Benchmark for Zn(NO3)2·2H2O (P21/c)

Formation energy. Calculations give -0.833 eV/atom with r²SCAN+rVV10 and -0.816 eV/atom with r²SCAN+D4. In the lab it is -264.94 kcal/mol for Zn(NO3)2(H2O)2, or -0.76593 eV/atom (formation enthalpy, 298 K).

Volume. Calculations give 9.39 Å³/atom with r²SCAN+D4 and 9.23 Å³/atom with r²SCAN+rVV10. In the lab it is 9.81 Å³/atom (diffraction).